DFT results

formula	symmetry	case	experiment	functional	remark	net magnetization [μB per atom]
SrCo<sub>2</sub>As<sub>2</sub>	I4/mmm	-	-	GGA-PBEsol	-	0.16
brannerite-type CuV<sub>2</sub>O<sub>6</sub>	C2/m	-	-	PBE+D2	not the ground state	0.00
inverse Heusler Mn<sub>2</sub>CoAl	-	(001) biaxial strain, ε = +2.4%	unstrained Mn2CoAl (F-43m): saturation moment per atom = 0.515 μB (polycrystal, 5 K, SQUID VSM magnetisation)	r²SCAN	-	2.00
CoFe	P-3m1	(10-10) biaxial strain, ε = -1.5%	unstrained CoFe (phase not stated): saturation moment per atom = 2.4 μB (293 K)	GGA-PBEsol	doubtful	0.00
NiCo2Ge	Fm-3m	-	-	RPBE	-	0.68
Heusler MnCo<sub>2</sub>Sb	-	-	-	GGA-PBE	-	1.49
PdFe	Pm-3m	lattice parameters set to CoFe values	unstrained Fe0.5Pd0.5 (alloy, Fm-3m): saturation moment per atom = 1.586 μB	r²SCAN	-	1.70
CuCl<sub>2</sub>	-	two-dimensional (2D) nanosheet, uniaxial strain ε<sub>yy</sub> = -1.5%, y in-plane and ⊥ shortest lattice vector	-	r²SCAN	doubtful	0.33
Ba<sub>2</sub>Mn<sub>5</sub>Ge<sub>3</sub>O<sub>18</sub>	P-6	-	-	r²SCAN	-	0.54
Cs<sub>2</sub>CuF<sub>6</sub>	Fm-3m	(001) biaxial strain, ε = -1.5%	-	PW91	-	0.11
rock-salt CrN	Fm-3m	-	-	GGA-PBE	not the ground state	1.37
FeCoB<sub>2</sub>	P2<sub>1</sub>/m	-	-	GGA-PBE	-	0.27
CaFe<sub>2</sub>S<sub>4</sub>	I4<sub>1</sub>/amd	-	-	revPBE	-	0.00
CuAlCr<sub>4</sub>S<sub>8</sub>	F-43m	(001) biaxial strain, ε = +1.5%	-	PBE0	-	0.86
CoPd<sub>3</sub>Ni<sub>2</sub>	Amm2	(001) biaxial strain, ε = +3%	-	LDA	-	0.73
Na<sub>4</sub>NiFe<sub>2</sub>O<sub>6</sub>	C2/m	-	-	r²SCAN	-	0.00
Ba4TiCr3O12	Cmmm	-	-	PBE+U	-	0.30
Sr2RuBiO6	Fm-3m	-	-	LAK	not the ground state	0.30
Ca<sub>2</sub>CoAg	P4/mmm	(001) biaxial strain, ε = +2%	-	revPBE	-	0.23
Ru<sub>3</sub>Ir<sub>2</sub>Co	C2/m	+1% biaxial strain in (100), no Poisson relaxation	-	LDA	-	0.00
CdMnO<sub>2</sub>	R-3m	+2.25% biaxial strain in (0001), no Poisson relaxation	-	GGA-PBE	not the ground state	1.24
MnAs<sub>2</sub>O<sub>6</sub>	P-31m	-	-	PBE0	-	0.56
Pd<sub>3</sub>Fe	I4/mmm	-	Pd3Fe (Cu3Au type, Pm-3m): saturation moment per atom = 1 μB (approximate value)	GGA-PBE	-	1.01
CoTiO2Br2	-	sheet, +1% uniaxial strain in its plane, at right angles to a shortest lattice vector	-	GGA-PBEsol	-	0.49
Ba7Co4Ge9	Fmm2	-	-	GGA-PBE	-	0.00
VFeN2	P-4m2	-1% uniaxial strain along [100]	-	GGA-PBEsol	-	0.14
Li<sub>2</sub>Ni<sub>3</sub>F<sub>8</sub>	R-3m	-	-	LDA (VWN)	-	0.46
CoPd<sub>3</sub>	P4/mmm	at 8 GPa	CoPd3 (alloy, Fm-3m) at ambient pressure: saturation moment per atom = 0.85 μB (magnetic induction)	LDA	-	0.69
V<sub>3</sub>CrO<sub>8</sub>	Cmmm	+1.5% biaxial strain in (001), no Poisson relaxation	-	revPBE	-	0.42
YFe3	R-3m	-2.4% biaxial strain in the (0001) plane	unstrained YFe3 (R-3m): saturation moment per atom = 1.25 μB	GGA-PBE	-	1.30
MnNi<sub>3</sub>Al<sub>2</sub>	I4/mmm	ordered, space group I4/mmm, 67% unlike pairs	-	GGA-PBEsol	-	0.66
MgFeO<sub>3</sub>	R-3	(0001) biaxial strain, ε = +4.5%	-	r2SCAN+rVV10	-	0.53